K2NiF4-type cesium tetrachlorocadmate [I4/mmm, No. 139] by HSE06@PBE -> calculated band gap 4.37 eV; vs expt.: Cs2CdCl4 (Ruddlesden-Popper n=1, I4/mmm): optical gap = 4.91 eV (nanostructure, 11 nm, diffuse reflectance UV-vis)
Sc<sub>2</sub>Ge [P6<sub>3</sub>/mmc, No. 194] by DFT (PBEsol) -> in-plane ρλ product 18.97 10⁻¹⁶ Ω m², ρλ figure of merit for c-axis transport 5.579 10⁻¹⁶ Ω m², Poisson's ratio (Voigt–Reuss–Hill average) 0.302, longitudinal acoustic velocity (polycrystalline average) 5.439 km s⁻¹, aggregate shear-wave velocity V<sub>S</sub> 2.899 km s⁻¹, θ<sub>D</sub>^el 361.6 K
WTaC [R3m, No. 160] by DFT (PBEsol) -> V/N 12.9 Å³ per atom
K2Te [Fm-3m], +2% biaxial strain in the (001) plane by r2SCAN meta-GGA -> electron effective mass 0.32 m_0
fcc aluminum, +1% uniaxial strain parallel to [110] by RPBE -> calculated band gap 0.00 eV; vs expt.: unstrained Al (Fm-3m): band gap = 0 eV (a metal, no gap)
MgAu [P4/nmm, No. 129] by MACE-MPA-0 (machine-learned potential) -> V/N 19.0 Å³ per atom; vs expt.: MgAu (Pm-3m): volume = 17.48 Å³/atom (diffraction)
berndtite (tin disulfide) [P-3m1, No. 164], +1.6% (0001) biaxial strain by PBE+D3(BJ) -> K<sub>0</sub> 33 GPa; vs expt.: SnS2 (berndtite, P-3m1): bulk modulus = 29 GPa (single crystal, linear P-V fit to 5 GPa, static compression)
hcp Mg [P63/mmc] by EAM (force field) -> V/N 22.9 Å³ per atom; vs expt.: volume = 23.24 Å³/atom (diffraction)
MgO [Fm-3m], at 1.5 GPa by GW (G₀W₀@PBEsol) -> calculated smallest valence-to-conduction band gap at the same k-point 7.297 eV; vs expt.: MgO (rock-salt, Fm-3m) at ambient pressure: band gap = 7.8 eV (approximate)
Ti<sub>2</sub>CuGa [P4/mmm, No. 123], constrained to the Ti<sub>2</sub>CuAl lattice by vdW-DF -> near-Fermi-level density of states (DOS, window half-width ≈ 0.2 eV) 1.007 states/eV per atom
BeZnS<sub>2</sub> [P-4m2, No. 115], -3.6% uniaxial strain parallel to [100] by DFT (PBEsol) -> lattice parameter c 5.246 Å, theoretical density 3.530 g/cm³, mean NN distance 2.152 Å, minimum distance from Zn to its nearest neighbors 2.285 Å, maximum distance from Zn to its first-shell neighbors 2.292 Å, ⟨ε<sub>⊥</sub>⟩ 0.908 %
TiRuPtSi<sub>2</sub> [I-4m2, No. 119], constrained to the ZrRuPtSi<sub>2</sub> lattice by DFT (PBEsol) -> calculated band gap 0.00 eV